Calculated properties

With DFT (LDA), we obtain for Y2GeSiO7 [Cm] (+3% uniaxial strain along [001], other dimensions held) a conduction-band effective mass of 0.47 m₀.
Calculations on WMoPt₃Al₇ [P312] (-3% biaxial strain in the (11-20) plane) with DFT (r2SCAN) yield a V/N of 14.6 Å3/atom.
Calculations on ordered Sc₀.₂₅Ga₀.₂₅In₀.₅N [P4̄2m] with PBEsol0 yield a theoretical electronic band gap of 3.07 eV.
With DFT-PBEsol, we obtain for MgZn₂Te₃ [P3m1] a harmonic mean of the directional hole effective masses of 0.232 m₀.
With DFT-PBE, we obtain for ScTi₃C₄ [Cmmm] a density of states N(E) averaged over approximately EF ± 0.2 eV of 0.271 states/eV per atom.
With DFT (r2SCAN), we obtain for ordered Sc₀.₅Ga₀.₅N [P3m1] (on the lattice of InGaN2) a lowest zone-center optical phonon frequency (negative if imaginary) of 137.9 1/cm.
Calculations on Ga₂PF [R3m] with LDA (VWN) yield a theoretical electronic band gap of 0.79 eV.
Calculations on Hf₄SiN₃ [P6₃/mmc] with DFT-PBEsol yield a mass per unit volume of 12.62 g/cm³, a ⟨dNN⟩ of 2.298 Å, a lattice parameter a of 3.179 Å, a unit-cell edge length c of 23.58 Å and a ⟨d⟩ from the Si site to its 12 NNs of 2.963 Å.
With DFT (r2SCAN), we obtain for Ba3SnTi2O9 [Cmm2] a V/N of 13.4 Å3/atom.
With DFT-PBEsol, we obtain for Ba₂Hf₂P₃Cl₃ [P6̄m2] (-4.5% biaxial strain in the (0001) plane) a density of states N(E) averaged over approximately EF ± 0.2 eV of 0.240 states/eV per atom, a total energy per atom referenced to zero strain of 28.35 meV/atom and a direction-averaged in-plane stress σip (positive for tension) of -4.183 GPa.
Calculations on ordered AlTe₀.₅Se₀.₅ [R3m] with HSE06@PBE yield a theoretical direct band gap of 2.001 eV.
With EAM (force field), we obtain for Co₂PtNi₂ [R3̄m] a compression modulus of 176 GPa.
Calculations on ordered In₀.₅Ga₀.₅P [P3m1] with PBE+D3(BJ) yield a harmonic mean of the directional hole effective masses of 0.181 m₀.
Calculations on Co3InN [Pm-3m] (spins ferromagnetic) with DFT-PBEsol yield a lattice parameter a of 3.791 Å, a mass per unit volume of 9.312 g/cm³ and a ⟨dNN⟩ of 2.053 Å. In experiments on Co3InN (Pm-3m), a = 3.854 Å (powder diffraction).
Calculations on Hf₂ZrGeSi₂N₈ [C2] with DFT-PBEsol yield a lattice parameter a of 9.359 Å, a lattice parameter b of 7.408 Å, a unit-cell edge length c of 6.593 Å, a mass per unit volume of 6.872 g/cm³, a ⟨dNN⟩ of 1.809 Å and a cell angle beta (conventional cell) of 133.2 deg.
With DFT-PBEsol, we obtain for GaAl3N4 [C2/m] (-1% biaxial strain in the (001) plane) a V/N of 10.0 Å3/atom.
With PET-MAD-S 1.6 (machine-learned potential), we obtain for TiW2ZrSi4 [Pmm2] (remark: doubtful: it relaxed to a cell whose proportions differ from the given one's by over 8%) a lowest zone-center optical phonon frequency (negative if imaginary) of 77.65 1/cm.
Calculations on SrHfZn₂Sb₄ [P4mm] (at 2 GPa) with DFT-PBE yield a density of states N(E) averaged over approximately EF ± 0.2 eV of 0.469 states/eV per atom.
Calculations on ZrSi₃O₈ [Fmm2] with HSE06@PBE yield a theoretical direct band gap of 6.554 eV.
With PBEsol+D3, we obtain for Ga2TeSe [R3m] (-2.25% biaxial strain in the (0001) plane, other dimensions held) (remark: without LO-TO splitting) a highest-frequency Γ mode without LO–TO splitting of 316 1/cm.
With DFT-PBE, we obtain for PtCu2 [I4/mmm] a V/N of 13.2 Å3/atom.
With WC, we obtain for ordered PbZr₀.₅Hf₀.₅O₃ [R3m] (-0.8% uniaxial strain along [0001]) a conduction-band effective mass of 0.35 m₀.
With rev-vdW-DF2, we obtain for ordered SnS₀.₅Se₀.₅ [Pmn2₁] (+1% biaxial strain in the (010) plane) a distance from Sn to its farthest first-shell neighbor of 2.810 Å and an out-of-plane strain ε⊥ for the (010) orientation of -0.556 %.
With rev-vdW-DF2, we obtain for h-BN [P63/mmc] (-1.5% biaxial strain in the (0001) plane) a V/N of 8.7 Å3/atom. Measurements on unstrained BN (P63/mmc) find a volume of 9.04 Å³/atom (diffraction).
Calculations on NaGaO₂ (sodium metagallate) [R3̄m] with DFT-PBEsol yield a V/N of 10.3 Å3/atom. In the lab, NaGaO2 (Pna21) shows a volume of 13.12 Å³/atom (diffraction).
With PBE+D3(BJ), we obtain for PbSiS₄ [P4̄m2] a V/N of 23.4 Å3/atom.
With DFT-PBEsol, we obtain for In₂O₃ (indium sesquioxide) [R3m] (remark: without LO-TO splitting) a highest-frequency Γ mode without LO–TO splitting of 593 1/cm. In the lab, In2O3 (cubic bixbyite, Ia-3) shows a highest zone-centre phonon of 628 cm⁻¹ (powder, 300 K, Raman scattering).
With r2SCAN+rVV10, we obtain for ordered Ta₀.₅Nb₀.₅N [Pmmn] (at 2.5 GPa) a V/N of 10.6 Å3/atom.
With DFT-PBEsol, we obtain for HfZrTiN₃ [P3̄m1] (P-3m1 order with 33% unlike pairs) a formation energy of -1.94 eV/atom.
Calculations on ordered K₀.₅Li₀.₅Te₀.₂₅Se₀.₇₅ [P3m1] (at 0.5 GPa) with DFT-PBE yield a V/N of 29.0 Å3/atom.
With AM05, we obtain for CaMnIrP₂ [I4̄m2] a density of states N(E) averaged over approximately EF ± 0.2 eV of 0.461 states/eV per atom.
Calculations on 3C-SiC [F-43m] (at 5 GPa) with PW91 yield a ⟨ε∞⟩ of 6.903, a directionally averaged long-wavelength refractive index of 2.627 and a birefringence n∥ − n⊥ relative to the optic axis of 0.000. Experimentally, SiC (F-43m) at ambient pressure has an electronic permittivity of 6.52. Experimentally, SiC (α (4H or 6H)) at ambient pressure has a size of the birefringence of 0.043 (single crystal, at 589 nm). Experimentally, SiC (β, F-43m) at ambient pressure has a refractive index of 2.576 (polycrystal, at 1152 nm, CVD).